First-principles data

* CdMn2ZnS4 (space group Pm): DFT-PBE (remark: not the ground state; doubtful) electron effective mass 0.12 m_e
* lithium metatantalate (LiTaO3) (space group P4/mbm): DFT-PBEsol lowest optical phonon at the zone centre (negative if imaginary) -194.6 cm⁻¹, mean electronic relative permittivity 5.459 [measured: LiTaO3 (R3c): electronic permittivity = 4.73 (single crystal, at 500 nm, in the basal plane, square of index near 500 nm, not long-wavelength limit)]
* SnCSi2Te8 (space group P3m1): DFT-r2SCAN (remark: doubtful: it includes the strain energy of another functional's geometry) formation energy 0.64 eV/atom
* Ti2S2SeTe (space group P3m1): PBE+D3(BJ) density 4.811 g/cm³, mean distance to the nearest neighbour 2.486 Å, lattice constant a 3.468 Å, lattice constant c 12.14 Å, mean distance from the Ti site to its 6 nearest neighbours 2.534 Å
* Ag2GeS3 (space group Cc): DFT-PBE calculated smallest direct gap 0.304 eV [measured: Ag2GeS3 (Cmc21): smallest direct gap = 2.13 eV (powder, UV-vis diffuse reflectance)]
* hafnium(IV) selenide (HfSe2), atomically thin sheet: DFT-PBE ionization potential 5.58 eV
* LuNiSi3 (space group Cmmm): DFT-PBE lattice constant a 3.887 Å, lattice constant b 20.92 Å, lattice constant c 3.903 Å
* InGaAl2N4 (space group P3m1), +1% uniaxial strain along [1-100]: HSE06@PBE calculated band gap 2.39 eV
* Mo4MnFeB4 (space group P4/m), +2% biaxial strain in the (001) plane: SevenNet-0 (machine-learned potential) energy relative to the unstrained cell 7.505 meV/atom, mean in-plane stress, positive in tension 6.059 GPa
* Tl2InCl3 (space group Cmmm): WC (remark: doubtful) electron effective mass 0.19 m_e
* fluorite-type PtSn2 (space group Fm-3m): DFT-PBEsol bulk modulus 106 GPa
* AlCu (space group P21/m), -1% biaxial strain in the (010) plane: DFT-PBEsol volume 13.3 Å³/atom [measured: unstrained AlCu (C2/m): volume = 14.03 Å³/atom (diffraction)]
* Ba2ZrTiO6 (space group P4/mmm), +2% uniaxial strain along [110]: DFT-PBE volume 14.4 Å³/atom
* RbNiGeO4 (space group Pna2_1): PBE+U magnetic moment 0.43 μB/atom
* ScAlN2 (space group R-3m): DFT-PBEsol lattice constant a 3.033 Å, lattice constant c 14.70 Å, density 4.252 g/cm³, mean distance to the nearest neighbour 2.111 Å
* Ir2PtNiSi4 (space group Amm2): DFT-PBEsol longest distance from Ir to its first shell of neighbours 2.540 Å
* Mn3Co2NiPb6 (space group Cmmm): MACE-MPA-0 (machine-learned potential) volume 20.6 Å³/atom
* Cd3HgSe4 (space group P-43m): DFT-PBEsol volume 28.3 Å³/atom
* Ba2O3 (space group I4_1md): PBE+D3 bulk modulus 57 GPa
* Ga2SeS (space group R3m), +3.38% shear strain between [1-100] and [0001]: PBE+D3(BJ) electron effective mass 0.16 m_e
* lead zirconium oxide (PbZrO3) (space group Amm2), +2% biaxial strain in the (001) plane: DFT-PBEsol energy relative to the unstrained cell 9.022 meV/atom, mean in-plane stress, positive in tension 4.994 GPa
* Cd2MgSe3 (space group P3m1), +4.5% uniaxial strain along [1-100], other dimensions held: r2SCAN0 (remark: doubtful: it includes the strain energy of another functional's geometry) energy relative to the unstrained cell 9.230 meV/atom
* ScGe2SbTe5 (space group P3m1): rev-vdW-DF2 calculated band gap 0.40 eV
* cubic LaAlO3 (space group Pm-3m), -0.75% biaxial strain in the (001) plane: DFT-PBEsol calculated smallest direct gap 3.422 eV [measured: unstrained LaAlO3 (R-3c): band gap = 5.6 eV (single crystal, optical measurement)]
* HfWC2 (space group R-3m), -1% uniaxial strain along [1-100]: MACE-MPA-0 (machine-learned potential) energy relative to the unstrained cell 1.481 meV/atom, uniaxial stress, positive in tension -4.227 GPa
* MgV2O4 (space group Imma), +1.5% shear strain between [100] and [001]: PET-OMat-S (machine-learned potential) energy relative to the unstrained cell 0.937 meV/atom, shear stress 1.509 GPa
* Ti2BiAlO6 (space group P4/mmm): MACE-MPA-0 (machine-learned potential) lowest optical phonon at the zone centre (negative if imaginary) -202.8 cm⁻¹
* PbGe7 (space group Pmm2): DFT-PBEsol density of states within about 0.2 eV of the Fermi level 0.074 states/eV per atom
* zinc-blende InP (space group F-43m), +2.4% uniaxial strain along [001]: rSCAN (remark: without LO-TO splitting) highest zone-center phonon 296 cm-1 [measured: InP (F-43m): highest zone-centre phonon = 304 cm⁻¹ (at room temperature, by Raman scattering, on a single crystal)]
* cubic gallium monoarsenide: Tersoff (force field) bulk modulus 74 GPa [measured: bulk modulus = 75 GPa (cubic)]
* KSrCO3F (space group P-6m2), +1.5% uniaxial strain along [0001]: DFT-PBEsol (remark: doubtful) hole mass (harmonic mean over directions) 1.781 m_e
* In3Sc2AlN6 (space group P31m): DFT (LDA) volume 13.7 Å³/atom